DFT results

trigonal BaLa4Ti4O15 (space group P3c1, #158); DFT-r2SCAN; shear modulus 75.0 GPa; Young's modulus 193 GPa; Poisson ratio 0.29; density 6.14 g/cm³; hydrostatic bulk modulus 149 GPa; universal anisotropy index 0.47
orthorhombic LaPO4 (space group Cmcm, #63); DFT-r2SCAN; shear modulus 38.5 GPa; Young's modulus 103 GPa; Poisson ratio 0.34; density 4.62 g/cm³; hydrostatic bulk modulus 103 GPa; universal anisotropy index 3.5; vs expt.: LaPO4 (P21/c): shear modulus 58 GPa (polycrystal), Young's modulus 133 GPa (polycrystal), bulk modulus 125 GPa (single crystal, high-pressure single-crystal X-ray diffraction); LaPO4 (monazite, P21/c): Poisson's ratio 0.28, density 5.08 g/cm³ (calculated from cell)
orthorhombic Ca2Co2SiC (space group Immm, #71); DFT-r2SCAN; shear modulus 46.0 GPa; Young's modulus 120 GPa; Poisson ratio 0.30; density 3.91 g/cm³; hydrostatic bulk modulus 91.6 GPa; universal anisotropy index 3.0
orthorhombic PrPdSn (space group Pnma, #62); DFT-r2SCAN; shear modulus 36.2 GPa; Young's modulus 95.5 GPa; Poisson ratio 0.32; density 8.48 g/cm³; hydrostatic bulk modulus 87.2 GPa; universal anisotropy index 0.25
Ba3Au4Ge2 (space group C2/m); DFT-r2SCAN; shear modulus 19.8 GPa; Young's modulus 52.9 GPa; Poisson ratio 0.34; density 8.74 g/cm³; hydrostatic bulk modulus 51.5 GPa; universal anisotropy index 0.47
trigonal ScMgB (space group P-3m1, #164); DFT-r2SCAN; shear modulus 57.1 GPa; Young's modulus 137 GPa; Poisson ratio 0.20; density 2.66 g/cm³; hydrostatic bulk modulus 74.8 GPa; universal anisotropy index 1.6
orthorhombic HfVAs (space group Pnma, #62); DFT-r2SCAN; shear modulus 98.2 GPa; Young's modulus 238 GPa; Poisson ratio 0.21; density 10.4 g/cm³; hydrostatic bulk modulus 136 GPa; universal anisotropy index 0.48
orthorhombic DyCoGa (space group Pnma, #62); DFT-r2SCAN; shear modulus 47.3 GPa; Young's modulus 119 GPa; Poisson ratio 0.26; density 9.00 g/cm³; hydrostatic bulk modulus 80.7 GPa; universal anisotropy index 0.24
tetragonal Sc2CuGa (space group P4/mmm, #123); DFT-r2SCAN; shear modulus 50.5 GPa; Young's modulus 128 GPa; Poisson ratio 0.27; density 5.19 g/cm³; hydrostatic bulk modulus 91.1 GPa; universal anisotropy index 0.63
monoclinic Ti5S8 (space group C2/m, #12); DFT-r2SCAN; shear modulus 52.5 GPa; Young's modulus 127 GPa; Poisson ratio 0.21; density 3.49 g/cm³; hydrostatic bulk modulus 73.2 GPa; universal anisotropy index 0.14
hexagonal Co12P7 (space group P-6, #174); DFT-r2SCAN; shear modulus 91.9 GPa; Young's modulus 241 GPa; Poisson ratio 0.31; density 7.64 g/cm³; hydrostatic bulk modulus 214 GPa; universal anisotropy index 0.01
rhombohedral Y5Sc3S8 (space group R-3m, #166); DFT-r2SCAN; shear modulus 50.2 GPa; Young's modulus 129 GPa; Poisson ratio 0.29; density 4.37 g/cm³; hydrostatic bulk modulus 101 GPa; universal anisotropy index 2.3
hexagonal V2P (space group P-62m, #189); DFT-r2SCAN; shear modulus 108 GPa; Young's modulus 279 GPa; Poisson ratio 0.29; density 5.90 g/cm³; hydrostatic bulk modulus 220 GPa; universal anisotropy index 0.11
orthorhombic Ca3Pd4Bi8 (space group Pbam, #55); r2SCAN+rVV10; shear modulus 22.9 GPa; Young's modulus 60.8 GPa; Poisson ratio 0.33; density 9.55 g/cm³; hydrostatic bulk modulus 57.7 GPa; universal anisotropy index 0.23
tetragonal EuAu2Al2 (space group P4/nmm, #129); DFT-r2SCAN; shear modulus 31.6 GPa; Young's modulus 84.8 GPa; Poisson ratio 0.34; density 9.69 g/cm³; hydrostatic bulk modulus 88.7 GPa; universal anisotropy index 0.47
cubic La6In2N (space group Fm-3m, #225); DFT-r2SCAN; shear modulus 29.1 GPa; Young's modulus 71.0 GPa; Poisson ratio 0.22; density 6.54 g/cm³; hydrostatic bulk modulus 42.1 GPa; universal anisotropy index 0.00